Computed values

Within r2SCAN, ErPtBi (F-43m) is found to have an average volume per atom of 24.8 Å³/atom.

Within WC, Ti2GaB6 (R-3m) is found to have an average volume per atom of 8.7 Å³/atom.

Within PBEsol, rhombohedral lanthanum aluminate (R-3c) (under uniaxial strain of -1.6% in the [0001] direction) is found to have an average volume per atom of 10.7 Å³/atom. As measured, unstrained LaAlO3 (R-3c) has a volume of 11.05 Å³/atom (diffraction).

ilmenite lithium niobate was studied in AM05, where its average volume per atom equals 11.2 Å³/atom. As measured, it has a volume of 11.26 Å³/atom (diffraction).

MoSi2-type Zr2Pd (I4/mmm) was studied in r²SCAN+SOC, where its average volume per atom equals 20.0 Å³/atom. As measured, Zr2Pd (I4/mmm) has a volume of 19.87 Å³/atom (diffraction).

Within LDA+U, KNa2VO4 (I-42m) (at 7.5 GPa) is found to have an average volume per atom of 12.5 Å³/atom.

InAl3N2As2 (P3m1) was studied in r2SCAN, where its average volume per atom equals 17.4 Å³/atom.

Within PBEsol, LiYTe2 (P-3m1) is found to have an average volume per atom of 27.2 Å³/atom.

AgCu2Sn (Ama2) was studied in r2SCAN, where its average volume per atom equals 15.8 Å³/atom.

Within PET-OMat-S (machine-learned potential), ZnIn2SnSb4 (I-42m) is found to have an average volume per atom of 34.7 Å³/atom.

BaAg2Si2 (I4/mmm) (ε_biax = -2% in the (110) plane) was studied in r²SCAN+SOC, where its average volume per atom equals 21.3 Å³/atom.

KBeP (P-6m2) was studied in HSEsol, where its average volume per atom equals 20.3 Å³/atom.

Cs3RbBr4 (Cmmm) (under uniaxial strain of +2% in the [001] direction) was studied in PET-OMAD-S+D3(BJ) (machine-learned potential), where its average volume per atom equals 42.4 Å³/atom.

Pt3In (I4/mmm) was studied in r2SCAN, where its average volume per atom equals 16.3 Å³/atom. When Pt3In (Pm-3m) is measured, the volume is 15.86 Å³/atom (diffraction).

Within optB88-vdW, Hf3IrAl3Si2 (P-62m) is found to have an average volume per atom of 16.7 Å³/atom.

Within r2SCAN, Zn3In2O6 (R3m) is found to have an average volume per atom of 12.7 Å³/atom.